GaAl₂N₃ in P3m1, No. 156 (shear strain of +4.5% between the [11-20] and [1-100] directions) was studied in PET-OMat-S+D3(BJ) (machine-learned potential), where its energy relative to the unstrained cell equals 9.361 meV/atom and its shear stress equals 6.151 GPa.

2H-Si (under uniaxial strain of +1% in the [1-100] direction) was studied in LDA, where its energy relative to the unstrained cell equals 1.065 meV/atom and its uniaxial stress, positive in tension equals 1.745 GPa.

Zn₂InAl₃O₈ in R-3m, No. 166 (shear strain of +1.2% between the [1-100] and [0001] directions) was studied in PBE+D3(BJ), where its mean electron effective mass equals 0.30 m_e.

ordered Hf₀.₂₅Zr₀.₇₅S₂ in P-4m2, No. 115 was studied in r²SCAN, where its mean electron effective mass equals 0.24 m_e.

Within r²SCAN, LiCu₂Zn in P4/mmm, No. 123 is found to have a density of states within about 0.2 eV of the Fermi level of 0.278 states/eV per atom and a mean Fermi velocity of 10.81 10⁵ m/s.

SnZnO₂ in P4mm, No. 99 was studied in GLLB-SC (remark: doubtful), where its mean electron effective mass equals 0.33 m_e.

Within PBE+D3(BJ), wurtzite AlN in P6₃mc, No. 186 (uniaxial ε_[11-20] = -4.5%, ε⊥ = 0) (remark: doubtful: it includes the strain energy of another functional's geometry) is found to have an energy relative to the unstrained cell of 16.57 meV/atom.

Within MACE-MPA-0 (machine-learned potential), ordered Pt₂Ge₀.₅Si₀.₅ in P-6m2, No. 187 is found to have a volume of 15.3 Å³/atom.

BeCd₄Se₂Te₃ in Cm, No. 8 (under uniaxial strain of -1% in the [001] direction) was studied in HSE06@PBE, where its computed band gap equals 1.36 eV.

In the lab, unstrained LiAg (Pm-3m) shows a volume of 15.90 Å³/atom (diffraction). CsCl-type LiAg in Pm-3m, No. 221 (under uniaxial strain of +1% in the [110] direction) was studied in GGA-PBEsol, where its volume equals 15.1 Å³/atom.

Within GGA-PBE, TaW₄Ru₃ in P4/mmm, No. 123 is found to have a density of states within about 0.2 eV of the Fermi level of 0.929 states/eV per atom.

Within GGA-PBE, CdZn₃S₂Se₂ in P3m1, No. 156 (remark: doubtful) is found to have a static dielectric constant of 10.7.

MgZnSc₄O₈ in F-43m, No. 216 was studied in rigid-ion Morse (force field) (remark: without LO-TO splitting), where its highest zone-center phonon frequency equals 740 cm-1.

TiCo₃Al₂ in P-3m1, No. 164 was studied in GGA-PBE, where its net magnetic moment equals 0.16 μB/atom.

Sr₂Au₃Sb₃O₈ in R32, No. 155 was studied in GGA-PBE, where its density equals 8.294 g/cm³, its mean distance to the nearest neighbour equals 2.258 Å, its lattice constant a equals 8.900 Å, its lattice constant c equals 11.03 Å and its mean distance from the Sr site to its 8 nearest neighbours equals 2.738 Å.

Experiment gives GaSb (F-43m) a density of 5.62 g/cm³ (298 K). Within GGA-PBE, GaSb in P6₃/mmc, No. 194 is found to have a density of 6.471 g/cm³, a mean distance to the nearest neighbour of 2.911 Å, a lattice constant a of 4.003 Å, a lattice constant c of 7.081 Å and a shortest distance from Ga to another atom of 2.911 Å.